How well do first-principles methods describe RhSn4 (I41/acd)?

Lattice constant c: calculated: r²SCAN 23.57 Å | lab: 22.8 Å (295 K, X-ray diffraction)